## MoSSe3W in Pm, uniaxial strain ε = +1.6% along [010]
MACE-MPA-0+D3(BJ) (machine-learned potential) results
cell volume per atom: 20.2 Å^3/atom

## HfZrTi2Nb4Ge4 in Amm2, at 16 GPa
r²SCAN results
cell volume per atom: 16.2 Å^3/atom

## C4O2Se4 in P2_1/c, at 6 GPa
r²SCAN+D3(BJ) results
cell volume per atom: 15.0 Å^3/atom

## BeNa2P2Pb in P3m1, (0001) biaxial strain, ε = -2%
r²SCAN+D3(BJ) results
cell volume per atom: 20.7 Å^3/atom

## MoW2 in Cmcm, (001) biaxial strain, ε = +2.4%
CHGNet 0.3.0 (machine-learned potential) results
cell volume per atom: 16.3 Å^3/atom

## Ag3NbO4 in I-42m
r²SCAN+rVV10 results
cell volume per atom: 16.0 Å^3/atom

## BeGa2Te4 in I-4
r²SCAN results
cell volume per atom: 28.9 Å^3/atom

## Nb5Ni2 in I4/mmm, at 8 GPa
HSE06 results
cell volume per atom: 15.2 Å^3/atom

## Al4As2NSb in R3m
r²SCAN results
cell volume per atom: 21.0 Å^3/atom

## GePdTi in Pnma
revTPSS results
cell volume per atom: 15.2 Å^3/atom
lab value: GePdTi (P-62m): volume = 15.52 Å³/atom (293 K, diffraction)

## Co2Pt2Ni3 in R-3m, -2.4% uniaxial strain along [1-100]
r²SCAN results
cell volume per atom: 12.2 Å^3/atom

## AgCNO in Cmcm, at 8 GPa
rev-vdW-DF2 results
cell volume per atom: 12.1 Å^3/atom

## CoGa4IrSc2 in Amm2, (001) biaxial strain, ε = -2%
PBEsol results
cell volume per atom: 15.5 Å^3/atom

## Co2Ni3 in Cmmm
r²SCAN results
cell volume per atom: 10.8 Å^3/atom

## ordered Mo0.75W0.25S3 in Cm
r²SCAN+rVV10 results
cell volume per atom: 24.0 Å^3/atom

## Al2As3In in Cmc2_1, uniaxial strain ε = +1.5% along [001]
MACE-MPA-0 (machine-learned potential) results
cell volume per atom: 25.5 Å^3/atom